First-principles data

| Compound | Symmetry | Case | Method | Remark | Result | measured |
|---|---|---|---|---|---|---|
| cubic Ba2ErBiO6 | Fm-3m, #225 | on the lattice of Ba2ErSbO6 | DFT-PBEsol | - | density of states within about 0.2 eV of the Fermi level 0.682 states/eV per atom; spin polarisation near the Fermi level -100 %; largest spin moment on one atom 2.865 μB | - |
| MgY2SnO6 | R-3 | - | DFT-PBEsol | - | volume 12.5 Å³ per atom | - |
| tetragonal MgScNO | P4/mmm, #123 | - | PBEsol+D3(BJ)-ATM | - | volume 10.3 Å³ per atom | - |
| orthorhombic Sc2TiPt3 | Immm, #71 | - | DFT-r2SCAN | - | computed band gap 0.00 eV | - |
| rhombohedral Rb3LaCl6 | R-3, #148 | - | r2SCAN+D3(BJ)-ATM | - | volume 37.3 Å³ per atom | - |
| rhombohedral strontium zincate (SrZnO2) | R-3m, #166 | -1% biaxial strain in the (10-10) plane | r2SCAN+D4 | - | static dielectric constant 6.4 | - |
| ScTi2InC | P4/mmm | - | optB88-vdW | - | volume 16.4 Å³ per atom | - |
| hcp aluminium | P6_3/mmc, #194 | +1.6% uniaxial strain along [0001], other dimensions held | DFT-HSE06 | without LO-TO splitting | highest zone-center phonon frequency 290 cm⁻¹ | - |
| trigonal Mo2CrS2Se4 | P3m1, #156 | -2% biaxial strain in the (0001) plane | r2SCAN+rVV10 | not the ground state; doubtful | strain normal to the (0001) plane 1.036 % | - |
| chalcopyrite zinc germanium diarsenide | I-42d, #122 | -1% uniaxial strain along [100] | SevenNet-0 (machine-learned potential) | - | energy relative to the unstrained cell 0.236 meV/atom; uniaxial stress, positive in tension -0.323 GPa | - |
| orthorhombic YPd | Cmcm, #63 | - | MS-PBEl | - | volume 22.5 Å³ per atom | - |
| tetragonal Cd2AgZn | P4mm, #99 | - | DFT-PBEsol | without LO-TO splitting | highest zone-center phonon frequency 152 cm⁻¹ | - |
| orthorhombic BaO4IBr | Aea2, #41 | - | DFT-HSE06 | - | computed band gap 2.80 eV | - |
| cubic Na8Se3O | Pm-3m, #221 | - | DFT (LDA) | - | volume 21.5 Å³ per atom | - |
| monoclinic ordered Zn0.5Hg0.5Se | Cm, #8 | - | DFT-r2SCAN | - | mean electron effective mass 0.04 electron masses | - |
| half-Heusler ScPtSn | - | - | DFT-PBEsol | - | volume 21.2 Å³ per atom | ScPtSn (P-62c): volume = 19.13 Å³/atom (diffraction) |